DFT results

Crystal  Symmetry  Functional  Elastic stiffness c44 [GPa]  Poisson's ratio (Voigt–Reuss–Hill average)  Polycrystalline longitudinal sound velocity [km/s]  Polycrystalline shear wave velocity [km/s]  Debye temperature (elastic) [K]  experimental value
CdSc4As4S  #160  PET-OMat-S+D3(BJ) (machine-learned potential)  2.64  0.467  4.098  1.021  115.4  -
ordered Nb0.5Ta0.5  #221  PBEsol  51.52  0.370  4.573  2.077  268.1  Nb0.5Ta0.5 (alloy, Im-3m): Debye temperature = 239 K (calorimetric, T³ term of normal-state heat capacity)